Computed values

When TaMo<sub>3</sub>N<sub>4</sub> (space group P-6m2, No. 187) is calculated with r2SCAN meta-GGA, the formation energy from the elements is -0.7 eV atom⁻¹.
When RuPt<sub>4</sub> (space group I4/mmm, No. 139) is calculated with PET-MAD-S 1.6 (machine-learned potential), the formation energy from the elements is 0.0 eV atom⁻¹.
We ran DFT-LDA on YGe2SbTe5 (space group P3m1) (remark: doubtful: it includes the strain energy of another functional's geometry) and found that its formation energy from the elements is -0.4 eV atom⁻¹.
We ran r2SCAN meta-GGA on Ta<sub>2</sub>WMo (space group Immm, No. 71) (remark: doubtful: it includes the strain energy of another functional's geometry) and found that its formation energy from the elements is -0.1 eV atom⁻¹.
We ran PBE+D3(BJ) on In5P3As2 (space group Cm) (remark: doubtful: it includes the strain energy of another functional's geometry) and found that its formation energy from the elements is -0.2 eV atom⁻¹.
When La<sub>2</sub>Sc<sub>8</sub>AlInN<sub>12</sub> (space group C2/m, No. 12) is calculated with DFT-LDA (remark: doubtful: it includes the strain energy of another functional's geometry), the formation energy from the elements is -1.8 eV atom⁻¹.
We ran SCAN on chalcopyrite-type ZnSnSb<sub>2</sub> (remark: doubtful: it includes the strain energy of another functional's geometry) and found that its formation energy from the elements is 0.0 eV atom⁻¹.
When ZrTiN<sub>2</sub>I<sub>2</sub> (space group Pmm2, No. 25) is calculated with GGA-PBE (remark: doubtful: it includes the strain energy of another functional's geometry), the formation energy from the elements is -1.3 eV atom⁻¹.
When Nb<sub>2</sub>AlC MAX phase (space group P6<sub>3</sub>/mmc, No. 194) is calculated with GGA-PBEsol, the formation energy from the elements is -0.6 eV atom⁻¹.
When AlB<sub>3</sub>N<sub>2</sub>P<sub>2</sub> (space group Cm, No. 8) is calculated with GGA-PBEsol, the formation energy from the elements is -0.5 eV atom⁻¹.
We ran PET-OMAD-S (machine-learned potential) on AlV<sub>2</sub>Re (space group Fm-3m, No. 225) and found that its formation energy from the elements is -0.2 eV atom⁻¹.
We ran DFT-LDA on YAlO<sub>3</sub> (space group R-3c, No. 167) (remark: doubtful: it includes the strain energy of another functional's geometry) and found that its formation energy from the elements is -3.7 eV atom⁻¹. Experiment gives YAlO3 (perovskite, Pnma) a formation enthalpy of -1813.4 kJ/mol (298 K).
We ran rev-vdW-DF2 on C54 TiGe<sub>2</sub> (space group Fddd, No. 70) (remark: doubtful: it includes the strain energy of another functional's geometry) and found that its formation energy from the elements is -0.5 eV atom⁻¹.
When Zn<sub>2</sub>SiGeP<sub>4</sub> (space group I-4, No. 82) is calculated with GGA-PBE, the formation energy from the elements is -0.3 eV atom⁻¹.
When HfVSe<sub>4</sub> (space group P2/m, No. 10) is calculated with PET-OMat-S (machine-learned potential) (remark: doubtful: it includes the strain energy of another functional's geometry), the formation energy from the elements is -0.9 eV atom⁻¹.
We ran GGA-PBE on CuSO<sub>4</sub> (space group Cmcm, No. 63) (remark: doubtful: it includes the strain energy of another functional's geometry) and found that its formation energy from the elements is -1.0 eV atom⁻¹. Measurements on CuSO4 (chalcocyanite, Pnma) find a formation enthalpy of -184.36 kcal/mol.
We ran MACE-MPA-0 (machine-learned potential) on NiCu (space group Pm-3m, No. 221) and found that its formation energy from the elements is 0.1 eV atom⁻¹.
When TiNbC<sub>2</sub> (space group P4/mmm, No. 123) is calculated with GGA-PBEsol, the formation energy from the elements is -0.8 eV atom⁻¹.
We ran PET-MAD-S 1.6 (machine-learned potential) on Ag<sub>2</sub>Se (space group P2<sub>1</sub>2<sub>1</sub>2<sub>1</sub>, No. 19) and found that its formation energy from the elements is -0.1 eV atom⁻¹. Experimentally, it has a formation enthalpy of -9 kcal/mol (298 K).
When Cd<sub>2</sub>PCl (space group R3m, No. 160) is calculated with r2SCAN meta-GGA, the formation energy from the elements is -0.5 eV atom⁻¹.
When Na<sub>3</sub>Cl<sub>2</sub>Br (space group P-6m2, No. 187) is calculated with MACE-MPA-0 (machine-learned potential), the formation energy from the elements is -1.8 eV atom⁻¹.
When PbZnS<sub>2</sub> (space group R3m, No. 160) is calculated with GGA-PBEsol, the formation energy from the elements is -0.6 eV atom⁻¹.
When ScGa3In2N6 (space group Pm) is calculated with PET-OMat-S (machine-learned potential), the formation energy from the elements is -0.2 eV atom⁻¹.
When BiSb<sub>3</sub>Se<sub>2</sub>Te<sub>4</sub> (space group R3m, No. 160) is calculated with DFT-LDA, the formation energy from the elements is -0.2 eV atom⁻¹.
We ran PET-MAD-S 1.6 (machine-learned potential) on SnGeSb<sub>4</sub>Te<sub>8</sub> (space group C2/m, No. 12) (remark: doubtful: it includes the strain energy of another functional's geometry) and found that its formation energy from the elements is -0.1 eV atom⁻¹.
We ran PET-OMat-S+D3(BJ) (machine-learned potential) on KNa2Nb3S9 (space group P3m1) and found that its formation energy from the elements is -1.0 eV atom⁻¹.
We ran DFT-LDA on HfTiO<sub>4</sub> (space group P2<sub>1</sub>/c, No. 14) (remark: doubtful: it includes the strain energy of another functional's geometry) and found that its formation energy from the elements is -3.6 eV atom⁻¹. Experiment gives HfTiO4 (orthorhombic alpha-PbO2 type, disordered, Pbcn) a formation enthalpy of -2034 kJ/mol, or -3.513 eV/atom (powder, 298 K, oxide-melt solution calorimetry with tabulated oxide enthalpies).
When Sn<sub>7</sub>S<sub>2</sub>Se<sub>5</sub> (space group C2/m, No. 12) is calculated with r2SCAN meta-GGA (remark: doubtful: it includes the strain energy of another functional's geometry), the formation energy from the elements is -0.4 eV atom⁻¹.
When Ca3Ag3AsP2 (space group P-6) is calculated with r2SCAN meta-GGA (remark: doubtful: it includes the strain energy of another functional's geometry), the formation energy from the elements is -0.9 eV atom⁻¹.
We ran SevenNet-l3i5 (machine-learned potential) on Ir<sub>2</sub>GeSi (space group P2<sub>1</sub>, No. 4) and found that its formation energy from the elements is -0.4 eV atom⁻¹.
We ran PET-OMAD-S (machine-learned potential) on Li<sub>4</sub>Ca<sub>4</sub>SbPAs<sub>2</sub> (space group Fmm2, No. 42) and found that its formation energy from the elements is -0.9 eV atom⁻¹.
We ran PET-MAD-S 1.6 (machine-learned potential) on AlB<sub>3</sub>N<sub>4</sub> (space group P-6m2, No. 187) (remark: doubtful: it includes the strain energy of another functional's geometry) and found that its formation energy from the elements is -0.7 eV atom⁻¹.